Simulation summary

Formula, Symmetry, System, Method, Remark, Result, expt.
LaScPtFeZn4, Amm2, -, PET-OMat-S (machine-learned potential), -, heat of formation -0.35 eV per atom, -
Ta5Nb, P-3m1, -, MACE-MPA-0 (machine-learned potential), -, heat of formation 0.00 eV per atom, -
TiAgSi2, P4/nmm, -, OFR2, -, "near-Fermi-level density of states (DOS, window half-width ≈ 0.2 eV) 0.469 states/eV per atom", -
CaNb2O5, Pmmn, -, r2SCAN meta-GGA, -, mean atomic volume 13.7 Å³ per atom, -
LaTeSe2O, P4/nmm, +0.75% (001) biaxial strain, r²SCAN+rVV10, -, "near-Fermi-level density of states (DOS, window half-width ≈ 0.2 eV) 0.156 states/eV per atom", -
TiMo2Si3C6, P3m1, -, HSE06 hybrid DFT, doubtful: it includes the strain energy of another functional's geometry, heat of formation 0.14 eV per atom, -
NaCrHfTe4, Cm, -, HISS, -, maximum atom-resolved spin moment 3.517 μB, -
Ta3Si5C8, P3m1, -, HSE06 hybrid DFT, -, "near-Fermi-level density of states (DOS, window half-width ≈ 0.4 eV) 0.203 states/eV per atom", -
Co4Pt5Cu, P4/mmm, -, DFT (PBEsol), -, elastic stiffness c11 448.9 GPa; elastic stiffness c12 117.5 GPa; elastic stiffness c13 189.8 GPa; elastic stiffness c33 330.9 GPa; elastic stiffness c44 139.5 GPa; isotropic Poisson ratio (VRH) 0.297, -
ZrVN2, P3m1, -, MACE-MPA-0 (machine-learned potential), -, mean atomic volume 10.5 Å³ per atom, -
Sr2Bi2O2Se3, C2/m, at a pressure of 2 GPa, HSE06 hybrid DFT, -, calculated bandgap energy 1.66 eV, -
IrSF, P3m1, -, DFT-LDA, doubtful: it relaxed to a cell whose proportions differ from the given one's by over 8%, lowest ω_opt(Γ) (< 0 if imaginary) 252.6 cm^-1, -
TiC, P-6m2, -, WC, doubtful, Fermi-surface average of v_F 2.413 10⁵ m/s, -
TiZnGa, P6_3/mmc, -, HSE12s, -, mean atomic volume 15.2 Å³ per atom, -
Fe5GaAl2, P4_2/mmc, -, TM, -, calculated bandgap energy 0.00 eV, -
Fe3Sn, P6_3/mmc, -, WC, -, "near-Fermi-level density of states (DOS, window half-width ≈ 0.2 eV) 0.656 states/eV per atom; degree of spin polarisation around E_F -8.60 %; maximum atom-resolved spin moment 2.184 μB; magnetocrystalline anisotropy K per atom (K > 0 for an easy axis) -0.075 meV/atom; magnetocrystalline anisotropy constant K (K > 0 for an easy axis) -0.905 MJ/m³; M_orb for the most magnetic atomic species 0.072 μB", "ordered moment = 2.2 μB (for Fe, saturation magnetisation), magnetic anisotropy constant = 1.8 MJ/m³ (magnitude only; easy-plane anisotropy, oriented powder, from anisotropy field)"
In5AlP5Sb, Pmm2, +1% uniaxial strain along [100], GFN1-xTB (tight binding), -, strain energy E_s 0.509 meV/atom; uniaxial stress σ (positive in tension) 0.637 GPa, -
Ge2C, C2221, -, M11-L, -, calculated bandgap energy 0.00 eV, -
Li3PSe4, Pmn2_1, "biaxially strained by -2.4% in the (010) plane, cell otherwise fixed", HISS, doubtful, harmonic mean of the directional hole effective masses 1.137 m0, -
Li2TeCl6, P-31m, +1.5% axial strain in the [1-100] direction, HSE06+D3, -, unit cell dimension a 6.481 Å; lattice parameter c 6.041 Å; theoretical density 2.702 g/cm³; average nearest-neighbor distance 2.542 Å; shortest Li nearest-neighbour distance 2.555 Å; first-shell Li bond distance (max.) 2.591 Å, -
PdCoNiAuIn6, Pm, +3% biaxial strain in the (001) plane, DFT (PBEsol), -, "near-Fermi-level density of states (DOS, window half-width ≈ 0.2 eV) 0.356 states/eV per atom; mean biaxial stress (tension positive) 4.792 GPa", -
TiB12, Fm-3m, using the HfB12 cell parameters, r2SCAN meta-GGA, -, "near-Fermi-level density of states (DOS, window half-width ≈ 0.4 eV) 0.141 states/eV per atom; G_Hill 188.4 GPa; Young's modulus (Voigt–Reuss–Hill average) 440.3 GPa; elastic stiffness c11 382.6 GPa; elastic stiffness c12 140.4 GPa; elastic stiffness c44 253.5 GPa", -
CePt4In, F-43m, -2% (001) biaxial strain, PET-OMat-S (machine-learned potential), -, mean atomic volume 18.5 Å³ per atom, -
Zr2VN3, Immm, -0.5% uniaxial strain along [100], SevenNet-0 (machine-learned potential), -, strain energy E_s 0.210 meV/atom; uniaxial stress σ (positive in tension) -1.179 GPa, -
NbW7, P4/mmm, at a pressure of 4 GPa, DFT (PBEsol), -, mean atomic volume 15.7 Å³ per atom, -
FeAu7, Fm-3m, -, DFT (PBEsol), -, magnetic moment 0.40 μB per atom, -
Ni3AuSe, Pm-3m, -, SOGGA, -, mean atomic volume 15.2 Å³ per atom, -
Mn2Pd3Ni, C2/m, -2.4% axial strain in the [010] direction, r²SCAN+SOC, -, calculated bandgap energy 0.00 eV, -
Mn3Si, Fm-3m, -, SevenNet-l3i5 (machine-learned potential), -, mean atomic volume 11.2 Å³ per atom, volume = 11.67 Å³/atom (diffraction)
NbMnCoPt, Pmmm, -, r2SCAN meta-GGA, doubtful, G_Hill 94.71 GPa; Young's modulus (Voigt–Reuss–Hill average) 243.5 GPa; M_orb for the most magnetic atomic species 0.021 μB; isotropic Poisson ratio (VRH) 0.285; longitudinal acoustic velocity (polycrystalline average) 5.147 km s⁻¹; isotropic aggregate V_S 2.821 km s⁻¹, -
GaBPAs, Pmm2, -, r2SCAN meta-GGA, -, harmonic mean of the directional hole effective masses 0.216 m0, -
HfWO4, P4/nmm, -1% (001) biaxial strain, r2SCAN meta-GGA, -, unit cell dimension a 3.513 Å; lattice parameter c 9.853 Å; theoretical density 11.65 g/cm³; average nearest-neighbor distance 2.138 Å; shortest O nearest-neighbour distance 2.125 Å; first-shell O bond distance (max.) 2.531 Å, -